Calculated properties

When LaScB$_{2}$Se$_{6}$ (space group R$\bar{3}$) is calculated with MACE-MPA-0 (machine-learned potential), the elastic tensor component C$_{44}$ is 16.32 GPa, the polycrystalline Poisson's ratio ν (Hill average) is 0.358, the polycrystalline P-wave velocity is 4.046 km/s, the aggregate shear-wave velocity V$_{S}$ is 1.905 km/s and the θ$_{D}$ from elastic constants is 216.2 K.
We ran r²SCAN+D3(BJ) on cubic CsPbBr$_{3}$ (space group Pm$\bar{3}$m) and found that its elastic tensor component C$_{44}$ is 4.86 GPa, its polycrystalline Poisson's ratio ν (Hill average) is 0.310, its polycrystalline P-wave velocity is 2.732 km/s, its aggregate shear-wave velocity V$_{S}$ is 1.433 km/s and its θ$_{D}$ from elastic constants is 138.4 K. As measured, it has a C44 of 2.45 GPa (at 420 K, by inelastic neutron scattering, on a single crystal).